Computed values

Co (Fd-3m, cubic) was studied in EAM (force field), where its volume equals 12.2 A^3/atom. When Co (Fm-3m) is measured, the volume is 11.13 Å³/atom (291 K, diffraction). Ge7C (R3, rhombohedral) was studied in LDA, where its bulk modulus equals 79 GPa. Within r²SCAN, the Cu-Sn compound CuSn3 (P63/mmc, hexagonal) is found to have a density of states within about 0.2 eV of the Fermi energy of 0.554 states/eV per atom. Within rVV10, the hafnium vanadium silicide HfVSi2 (Cmmm, orthorhombic) (remark: doubtful: it includes the strain energy of another functional's geometry) is found to have a formation energy per atom of -0.20 eV/atom. the magnesium copper oxide Mg3CuO4 (Pm-3m, cubic) (under biaxial strain of -0.5% in the (001) plane) was studied in r²SCAN, where its volume equals 9.2 A^3/atom. Within PBE, lanarkite-type Pb2MoO5 (-2% strain applied along the [010] axis) is found to have a computed smallest valence-to-conduction band gap at the same k-point of 3.072 eV. the europium iron silicide EuFe4Si2 (P42/mnm, tetragonal) was studied in PBE+U, where its largest single-site spin moment (m_max) equals 6.680 μB. Within PBEsol, Rb2MoO4 (C2/m) is found to have an a of 12.74 Å, a lattice parameter b of 6.205 Å, a unit-cell parameter c of 7.804 Å, a density of 3.954 g/cm³, a nearest-neighbor distance averaged over all atoms of 2.071 Å and a β (conventional cell) of 115.7 degrees. In experiments on it, the density is 3.877 g/cm³ (I, monoclinic, X-ray powder diffraction). Na2TaNbO6 (P4/mmm) (at 12 GPa) was studied in WC (remark: doubtful: it includes the strain energy of another functional's geometry), where its relative enthalpy ΔH vs. the Pmm2 polymorph equals 1.43 meV atom⁻¹. SiO2 (P6222) (-3% biaxial strain in the (0001) plane) was studied in PBEsol, where its a equals 4.934 Å, its unit-cell parameter c equals 5.760 Å, its density equals 2.465 g/cm³, its nearest-neighbor distance averaged over all atoms equals 1.610 Å, its min. O–1NN distance equals 1.610 Å and its maximum first-shell O–neighbour separation r_max equals 1.610 Å. When unstrained SiO2 (β-quartz, P6222) is measured, the density is 2.53 g/cm³. When unstrained SiO2 (β-quartz, P6422) is measured, a = 5, c = 5.46 Å. ordered InP0.5As0.5 (P-4m2, tetragonal) was studied in PET-MAD-S 1.6+D3(BJ) (machine-learned potential) (remark: without LO-TO splitting), where its maximum zone-center phonon frequency (no LO-TO splitting) equals 299 1/cm. Within PBE+D3(BJ), K3Cl2Br (P-6m2, hexagonal) is found to have a computed band gap of 4.43 eV.